DFT results

We ran r²SCAN+rVV10 with HSE06 band edges on the rhombohedral NaInS2(10-14)/perovskite lanthanum lutetium oxide (100) heterointerface and found that its valence band offset (NaInS2 relative to LaLuO3) is 1.12 eV and its conduction band offset (NaInS2 relative to LaLuO3) is -2.63 eV.

We ran r²SCAN+rVV10 with HSE06 band edges on P42/mnm GeO2(100) on P21/c SrNb2O6(101) and found that its valence band offset (GeO2 relative to SrNb2O6) is 0.155 eV and its conduction band offset (GeO2 relative to SrNb2O6) is -0.606 eV.

We ran r²SCAN+rVV10 with HSE06 band edges on a vertical MoTeS/MoSSe heterostructure of monolayers (remark: this method failed a lab check: barrier for holes) and found that its valence band offset (MoSSe relative to MoTeS) is 0.590 eV.

When Al(111) on MgO(110) (rock salt structure) is calculated with r²SCAN+rVV10 (remark: this method failed a lab check: a work of adhesion's change between two substrates), the work of separation is 2.00 J m⁻², the work of adhesion (capped at twice the metal surface energy) is 2.00 J m⁻² and the wetting angle is 19.4 °.

When cubic iridium(111) on a cubic zirconium nitride (100) substrate is calculated with r²SCAN+rVV10, the work of separation is 3.72 J m⁻², the shortest interatomic distance across the interface is 2.70 Å and the ΔΦ (Ir relative to ZrN) is 3.49 eV.

We ran r²SCAN+rVV10 with HSE06 band edges on the tetragonal yttrium disilicide (101)/triclinic HZO(110) [baddeleyite (110)] interface (remark: this method failed a lab check: a barrier's change between two metals on one substrate) and found that its barrier height Φ_Bn is 1.11 eV and its barrier height Φ_Bp is 4.25 eV.

We ran r²SCAN+rVV10 with HSE06 band edges on Pmmn CuTe(001) on R-3m CsICl2(01-12) (remark: this method failed a lab check: a barrier's change between two metals on one substrate) and found that its barrier height Φ_Bn is 1.18 eV and its barrier height Φ_Bp is 2.03 eV.

Experimentally, ScAlCO (R-3m) has a volume of 11.55 Å³/atom (293 K, diffraction). When ScAlCO in R-3m, rhombohedral is calculated with DFT-r2SCAN, the average volume per atom is 12 Å3/atom.